Calculated properties

BaYZrPdAu (Pmmn) / r2SCAN / atomic volume: 27.5 Å^3/atom
HfZnP (P3) / r2SCAN+rVV10 / atomic volume: 17.1 Å^3/atom
SrNi2As2 (I4/mmm) / r2SCAN / atomic volume: 18.3 Å^3/atom
BaCrAs (P4/nmm) / r2SCAN+rVV10 / atomic volume: 25.5 Å^3/atom
CdNiRhO4 (Imma) / r2SCAN+U / atomic volume: 11.8 Å^3/atom
Co4MnO5 (Imm2) / r2SCAN+U / atomic volume: 12.1 Å^3/atom
Ni2Pd6Te (I4/mmm) / PBEsol / atomic volume: 14.8 Å^3/atom
ScVN2 (R-3m) / r2SCAN / atomic volume: 10.1 Å^3/atom
LiLaRe2O6 (R3) / HSE06 / atomic volume: 11.8 Å^3/atom
GaCrGeS5 (P1) / r2SCAN+rVV10 / atomic volume: 20.8 Å^3/atom
CsCl-type RbBr / r2SCAN+rVV10 / atomic volume: 33.9 Å^3/atom [measured: RbBr (Fm-3m): volume = 40.65 Å³/atom (diffraction)]
In3SbS4 (P21/m) / r2SCAN+rVV10 / atomic volume: 25.5 Å^3/atom
FeAlB (I4_1/amd) / r2SCAN / atomic volume: 10.1 Å^3/atom
Ti3S4F (P1) / r2SCAN+rVV10 / atomic volume: 17.2 Å^3/atom
TiTa3N6 (Cmcm) / r2SCAN / atomic volume: 12.3 Å^3/atom
MgReN3 (Cmme) / r2SCAN / atomic volume: 18.1 Å^3/atom